According to DFT (PBEsol), L12 trinickel aluminide (+3.6% equibiaxial strain in (110)) has a volume of 11.5 Å^3/atom.

According to HISS, SnZr3 (I4/mmm) has a volume of 22.5 Å^3/atom. As measured, SnZr3 (Pm-3n) has a volume of 22.31 Å³/atom (diffraction).

According to DFT (PBEsol), ordered BeS0.5Se0.5 (P-4m2) has a volume of 15.6 Å^3/atom.

At the hybrid DFT (HSE06) level, K6Hg3O (C2/m) shows a volume of 39.5 Å^3/atom.